Q: What does DFT (r2SCAN) give for the chromium niobium oxide CrNb12O8 in P4/mmm (remark: the magnetic order is undecided)?
A: The net magnetic moment is 0.0 μB per atom.

Q: What does DFT (r2SCAN) give for the cobalt tungsten nitride Co3WN5 in Cm?
A: The density is 7.68 g/cm³, the energy above competing phases is 97 meV/atom, the cohesive energy is 5.19 eV/atom and the states at Fermi level is 0.25 per eV per atom.

Q: What does BEEF-vdW against the same mixture relaxed again give for kotulskite (PdTe) in P63/mmc (compare: mixture)?
A: The energy in BEEF-vdW above the mixture of its competing phases is 9 meV per atom.

Q: What does r2SCAN+rVV10 give for (O2)Al2F8 in C2?
A: The formation energy is -2.6 eV per atom.

Q: What does derived from diffusion Monte Carlo on cohesion (with LDA's fixed nodes) and from the RPA on formation and cohesion (on r2SCAN's orbitals) give for AlSi5B23 in P1?
A: The shortfall of the RPA's cohesive energy is 0.39 eV per atom.

Q: What does DFT-PBEsol give for TiNb4Te2S6 in P63/mmc?
A: The bulk modulus is 94 GPa.

Task: estimate the DFT (r2SCAN) result for L12 ScAl3 in Pm-3m.
Answer: net magnetic moment 0.0 μB per atom

Task: estimate the r2SCAN+U result for MnTiO3F in Cc.
Answer: shear modulus 81 GPa and Young's modulus 210 GPa

Q: What does DFT (r2SCAN) give for platinum digermanide in Pnnm (no spin)?
A: The volume is 18 Å³ per atom.
In the lab, PtGe2 (Pnnm) shows a volume of 17.39 Å³/atom (diffraction).

Q: What does hybrid DFT (HSE06) give for double perovskite Ca2ScNbO6?
A: The computed band gap is 4.9 eV.

Task: estimate the DFT-PBEsol result for the Ti-Cr-Pt compound TiCrPt4 in Pmmm.
Answer: bulk modulus 244 GPa

Q: What does DFT (r2SCAN) give for the zirconium titanium nickel arsenide ZrTi2Ni3As in Pmmn?
A: The volume is 14 Å³ per atom.

Q: What does r2SCAN+DMFT at 600 K with a fixed double counting give for the Nb-Mn compound NbMn2 in Fd-3m (double counting: fixed, bands: r2scan, kelvin: 600)?
A: The magnetic ions' share of the states at the poorer edge of the gap by DMFT, taken as 0 if there is no gap or a wide band sets it is 0.00 %.

Task: estimate the DFT (r2SCAN) result for CaNbO2N in Pmc21.
Answer: net magnetic moment 0.0 μB per atom

Q: What does DD-RSH-CAM with spin-orbit coupling give for sodium antimonate in Ima2?
A: The computed excess of the least direct gap over the band gap by DD-RSH-CAM is 0.35 eV.

Q: What does hybrid DFT (HSE06) give for ZnGa4As4S in R3m?
A: The volume is 22 Å³ per atom.

Q: What does r2SCAN+rVV10 give for Rh2OS2 in C2/c?
A: The computed band gap is 0.6 eV.

Task: estimate the r2SCAN+U result for the calcium yttrium titanium oxide CaY2Ti2O7 in Cm.
Answer: bulk modulus 157 GPa

Q: What does r2SCAN+rVV10 give for Sc2SbTe3 in P3m1?
A: The volume is 30 Å³ per atom.

Task: estimate the DFT (r2SCAN) result for the strontium platinum selenide SrPtSe2 in P21/c.
Answer: volume 26 Å³ per atom

Q: What does r2SCAN+rVV10 give for the vanadium palladium copper phosphide VPdCuP2 in P21/m (remark: the magnetic order is undecided)?
A: The largest atomic moment is 0.39 μB, the magnetisation is 0.00 T, the size of the spin polarisation at Fermi level is 0.00 % and the lead of parallel spins over the best other order is -2 meV per magnetic atom.

Q: What does DFT (r2SCAN) give for the Co-Ir compound CoIr in R-3m?
A: The largest atomic moment is 2.01 μB, the magnetisation is 0.00 T, the size of the spin polarisation at Fermi level is 0.00 % and the lead of parallel spins over the best other order is -12.4 meV per magnetic atom.

Q: What does r2SCAN+U give for the yttrium iron scandium oxide YFeSc2O6 in P21?
A: The formation energy is -3.3 eV per atom.

Q: What does DFT (r2SCAN) give for the hafnium zirconium carbide HfZr4C4 in I4/m (no spin)?
A: The density is 7.55 g/cm³, the cohesive energy is 7.56 eV/atom and the states at Fermi level is 0.237 per eV per atom.

Task: estimate the r2SCAN+U result for the sodium chromium oxide Na3CrO4 in Pmn21.
Answer: shear modulus 16 GPa and Young's modulus 44 GPa

Task: estimate the DFT (r2SCAN) result for the aluminum rhodium zirconium oxide AlRhZrO5 in Cc.
Answer: net magnetic moment 0.0 μB per atom

Q: What does DFT (r2SCAN) give for the lithium copper niobium sulfide Li2CuNbS4 in I-4?
A: The net magnetic moment is 0.0 μB per atom.

Task: estimate the DFT (r2SCAN) result for the tantalum molybdenum carbide Ta3Mo3C in P4/mmm.
Answer: net magnetic moment 0.0 μB per atom

Task: estimate the DFT (r2SCAN) result for the cobalt germanide Co7Ge2 in C2/m.
Answer: bulk modulus 183 GPa

Task: estimate the r2SCAN+U result for CaCu3Tc4O12 in Im-3.
Answer: gain of a non-collinear order with the crystal held 15.0 meV per magnetic atom, gain of a non-coplanar order over the lowest flat or collinear one 0.0 meV per magnetic atom and magnetisation with spins free to turn 0.09 T

Q: What does r2SCAN+rVV10 give for the bismuth selenide Bi4Se5 in R-3m?
A: The formation energy is -0.4 eV per atom.

Q: What does r2SCAN+rVV10 give for AgCuSF6 in Cmcm?
A: The computed band gap is 1.1 eV.